DFT results

HSE06 run on tetragonal CuKC2 in P4/mmm finished: theoretical smallest direct gap = 3.175 eV, median energy of the optical transitions = 7.023 eV
r2SCAN run on Sc4N2Te3 in Pnma finished: theoretical smallest direct gap = 1.327 eV
DD-RSH-CAM run on triclinic C4H12I4N2 in P-1, at 8 GPa finished: theoretical smallest direct gap = 2.842 eV
DD-PBE0 run on rhombohedral Cr2SrKRbO8 in R3m, +4.5% biaxial strain parallel to (0001) finished: theoretical smallest direct gap = 6.320 eV
mBEEF run on La3TaS7 in Cmcm, +3% biaxial strain in the (001) plane finished: theoretical smallest direct gap = 1.500 eV
LDA run on orthorhombic Au2Cs4AsP in Amm2, under uniaxial strain of -2.4% in the [100] direction, other dimensions fixed finished: theoretical smallest direct gap = 0.793 eV
LDA run on tetragonal ZrMgN2 in I41/amd finished: theoretical smallest direct gap = 0.479 eV
HSE06+D3(BJ) run on C6H4Br2O2S in Pc, +2% biaxial strain in the (001) plane, other dimensions held finished: theoretical smallest direct gap = 4.239 eV, hole mass (harmonic mean over directions) = 5.770 m_e
PBEsol run on InGa3PAs2Sb in P1 (remark: doubtful: the gap is so narrow that the bands may be crossed or inverted) finished: theoretical smallest direct gap = 0.116 eV
PBEsol run on monoclinic CaGeP2O8 in C2/c finished: theoretical smallest direct gap = 4.487 eV
rSCAN run on monoclinic Ta2BaSe2S4 in Cm finished: theoretical smallest direct gap = 1.377 eV
r2SCANh run on CdIn4Se7 in C2/c finished: theoretical smallest direct gap = 1.153 eV
LDA run on orthorhombic SnGe2SeTe2 in Immm (remark: doubtful: the gap is so narrow that the bands may be crossed or inverted) finished: theoretical smallest direct gap = 0.105 eV
PBEsol run on tetragonal Zn4SeSTe2 in I-4 finished: theoretical smallest direct gap = 1.284 eV
MS0 run on rhombohedral Sc2CdCs4Cl12 in R-3m finished: theoretical smallest direct gap = 4.164 eV
HSE06 run on rhombohedral In2S3 in R-3c finished: theoretical smallest direct gap = 1.716 eV, hole mass (harmonic mean over directions) = 0.666 m_e [experiment: In2S3 (β, tetragonal, spinel type, I41/amd): smallest direct gap 2.03 eV]
PBEsol run on rhombohedral AlGa2B2P5 in R3m, uniaxially strained by -1% along [0001] finished: theoretical smallest direct gap = 0.698 eV
HSE06+D3 run on C4H6Cl10Ge4 in P-1, -1% uniaxial strain along [010] finished: theoretical smallest direct gap = 5.396 eV, energy relative to the unstrained cell = 0.162 meV/atom, uniaxial stress, positive in tension = -0.109 GPa
SOGGA11-X run on orthorhombic Zn3SnS2Se2 in Cmm2 finished: theoretical smallest direct gap = 3.925 eV
HSE06+D3 run on triclinic C17H15NO4 in P1 finished: theoretical smallest direct gap = 3.647 eV
HSE06 run on SrAl2O4 in P21, -1% biaxial strain in the (010) plane finished: theoretical smallest direct gap = 6.109 eV, median energy of the optical transitions = 13.12 eV [experiment: unstrained SrAl2O4 (P21): band gap 6.5 eV]
PBEsol run on trigonal Al2ScLaO6 in P-3m1, uniaxially strained by +1% along [11-20] finished: theoretical smallest direct gap = 3.913 eV
LDA run on tetragonal ZrSnO3 in P4mm, uniaxially strained by -1% along [110] finished: theoretical smallest direct gap = 2.130 eV
LDA run on orthorhombic AuRbSe in Cmcm finished: theoretical smallest direct gap = 1.851 eV
GW (G0W0 from r2SCAN) run on NaSnCl3 in Cm finished: theoretical smallest direct gap = 5.256 eV
HSE06@PBE run on CdF2, two-dimensional crystal finished: theoretical smallest direct gap = 5.878 eV
TASK run on monoclinic InSbF6 in C2/m finished: theoretical smallest direct gap = 4.889 eV
HSE06+D3(BJ) run on monoclinic ZrHfSe6 in Pm finished: theoretical smallest direct gap = 1.352 eV
SCAN+rVV10 run on monoclinic CF2OS in P21/c finished: theoretical smallest direct gap = 3.826 eV
HSE06 run on trigonal Be5Cd3S4Se4 in P3m1 finished: theoretical smallest direct gap = 1.700 eV, hole mass (harmonic mean over directions) = 0.435 m_e
HSEsol run on cobaltite (CoAsS) finished: theoretical smallest direct gap = 2.033 eV
mBJ run on orthorhombic Ag2Cs4AsSb in Amm2 finished: theoretical smallest direct gap = 1.721 eV